Simulation summary

Task: estimate the r2SCAN+rVV10 result for ScGe2BiSe5 (space group R3m).
Answer: density 5.763 g/cm³, mean NN distance 2.683 Å, lattice parameter a 3.912 Å and length of lattice vector c 51.78 Å

Task: estimate the PBEsol result for CrFe2Co (space group I-4m2) (remark: doubtful).
Answer: density 9.022 g/cm³, mean NN distance 2.437 Å, lattice parameter a 3.451 Å, length of lattice vector c 6.882 Å and avg. NN distance at the Co site (12 neighbors) 2.438 Å

Task: estimate the PBEsol result for ZrTiCrC (space group P-6m2).
Answer: density 6.037 g/cm³, mean NN distance 2.280 Å, lattice parameter a 3.014 Å, length of lattice vector c 14.20 Å and avg. NN distance at the Ti site (12 neighbors) 2.970 Å

Q: What does HSE06 give for KZnAs (space group P63/mmc)?
A: The density is 3.695 g/cm³, the mean NN distance is 2.819 Å, the lattice parameter a is 4.239 Å, the length of lattice vector c is 10.36 Å and the avg. NN distance at the K site (12 neighbors) is 3.563 Å.
When it is measured, a = 4.23, c = 10.234 Å (diffraction).

Q: What does r2SCAN+D3(BJ) give for Nb2GeSe2 (space group R-3m)?
A: The density is 6.725 g/cm³, the mean NN distance is 2.588 Å, the lattice parameter a is 3.625 Å, the length of lattice vector c is 27.11 Å and the avg. NN distance at the Ge site (6 neighbors) is 2.554 Å.

Task: estimate the PBEsol result for Fe2Ge4SeTe5 (space group C2/m).
Answer: density 6.829 g/cm³, mean NN distance 2.709 Å, lattice parameter a 12.99 Å, b lattice parameter 4.141 Å, length of lattice vector c 11.18 Å and conventional-cell β 115.1 °

Task: estimate the PBEsol result for PdNi5 (space group P-62m).
Answer: density 9.884 g/cm³, mean NN distance 2.480 Å, lattice parameter a 4.355 Å, length of lattice vector c 4.091 Å and avg. NN distance at the Pd site (12 neighbors) 2.530 Å

Task: estimate the r²SCAN result for FeTl3 (space group P42/mnm).
Answer: density 11.11 g/cm³, mean NN distance 2.752 Å, lattice parameter a 7.069 Å, length of lattice vector c 8.008 Å and average distance from the Tl site to the atoms in its nearest-neighbour shell 2.872 Å

Task: estimate the r²SCAN result for Fe2Ti3O8 (space group C2/m).
Answer: density 4.546 g/cm³, mean NN distance 1.954 Å, lattice parameter a 9.297 Å, b lattice parameter 5.942 Å, length of lattice vector c 5.080 Å and conventional-cell β 93.95 °

Q: What does r²SCAN give for Fe5CoMn6 (space group Immm)?
A: The density is 6.881 g/cm³, the mean NN distance is 2.613 Å, the lattice parameter a is 3.821 Å, the b lattice parameter is 7.336 Å, the length of lattice vector c is 11.50 Å and the avg. NN distance at the Mn site (12 neighbors) is 2.670 Å.

Task: estimate the r²SCAN result for Mn3MoO6 (space group R-3).
Answer: density 5.124 g/cm³, mean NN distance 1.971 Å, lattice parameter a 8.825 Å, length of lattice vector c 10.29 Å and avg. NN distance at the Mo site (6 neighbors) 1.942 Å

Task: estimate the r²SCAN result for PdPtIn3 (space group P2/m).
Answer: density 10.66 g/cm³, mean NN distance 2.735 Å, lattice parameter a 5.526 Å, b lattice parameter 4.591 Å, length of lattice vector c 7.934 Å and conventional-cell β 90.02 °

Task: estimate the PBEsol result for Cd2Ru3O8 (space group C2/m).
Answer: density 7.009 g/cm³, mean NN distance 2.010 Å, lattice parameter a 11.26 Å, b lattice parameter 5.651 Å, length of lattice vector c 5.243 Å and conventional-cell β 111.3 °

Task: estimate the HSE06 result for Li2PtF6 (space group Fm-3m).
Answer: density 4.522 g/cm³, mean NN distance 2.111 Å, lattice parameter a 7.799 Å and average distance from the F site to the atoms in its nearest-neighbour shell 1.926 Å
Measurements on Li2PtF6 (Na2SnF6 type, P21/c) find a density of 5.33 g/cm³ (direct density measurement).

Q: What does r2SCAN+rVV10 give for Zr3SSe2Te3 (space group P3m1)?
A: The density is 5.586 g/cm³, the mean NN distance is 2.736 Å, the lattice parameter a is 3.873 Å, the length of lattice vector c is 19.37 Å and the avg. NN distance at the Zr site (6 neighbors) is 2.781 Å.

Task: estimate the r2SCAN+rVV10 result for MoTiSSe3 (space group Pm).
Answer: density 5.599 g/cm³, mean NN distance 2.475 Å, lattice parameter a 5.869 Å, b lattice parameter 3.393 Å, length of lattice vector c 6.147 Å and conventional-cell β 90.13 °